Simulation summary

When oxygen at the nitrogen position (O_N) in ScZrN [P3m1, #156] (1 out of 9) is calculated with r²SCAN, the unit-cell edge length a is 3.248 angstrom, the lattice constant c is 5.330 angstrom, the mean distance between the dopant and its 6 nearest neighbours is 2.269 angstrom and the relative change in volume per atom is -0.403 %.
We ran PBEsol on TmNiSb [F-43m] and found that its unit-cell edge length a is 6.256 angstrom. Experimentally, it has a = 6.241 Å (half-Heusler (MgAgAs-type)).
We ran r2SCAN+D3(BJ) on As substituting for S (site 2 of 4) in HfTiS2Se2 [P3m1] (1 in 12) and found that its unit-cell edge length a is 3.593 angstrom, its lattice constant c is 23.55 angstrom, its mean distance between the dopant and its 3 nearest neighbours is 2.624 angstrom and its relative change in volume per atom is -1.038 %.
When WMoS4 [Cm, #8] is calculated with r2SCAN+D3(BJ), the unit-cell edge length a is 5.491 angstrom, the cell length b is 3.170 angstrom and the lattice constant c is 24.75 angstrom.
We ran PBEsol on iron at the palladium position (Fe_Pd) (site 2 of 3) in RhPd3Te6 [R3, #146] (1 out of 12) and found that its unit-cell edge length a is 7.054 angstrom, its lattice constant c is 16.05 angstrom, its mean distance between the dopant and its 7 nearest neighbours is 2.653 angstrom and its relative change in volume per atom is -0.874 %.
We ran r²SCAN on tungsten at the bismuth position (W_Bi) (9-fold site) in Ba7Bi3O2 [I4/mmm, #139] (1 out of 6) and found that its unit-cell edge length a is 5.345 angstrom, its lattice constant c is 29.37 angstrom, its mean distance between the dopant and its 9 nearest neighbours is 3.484 angstrom and its relative change in volume per atom is -1.647 %.
We ran r²SCAN on Mo2CrRuN4 [P3m1, #156] and found that its unit-cell edge length a is 2.806 angstrom and its lattice constant c is 11.10 angstrom.
We ran r²SCAN on AgSnBi [F-43m] and found that its unit-cell edge length a is 6.904 angstrom.